DFT results

With LDA, we obtain for ε-InSe (remark: without LO-TO splitting) a highest-frequency Γ mode without LO–TO splitting of 231 1/cm. Measurements on InSe (P-6m2) find a highest zone-centre phonon of 226 cm⁻¹ (Raman scattering).

Calculations on NiAl7 [P-6m2] (+2.25% biaxial strain in the (0001) plane) with BLYP yield a V/N of 17.1 Å^3/atom.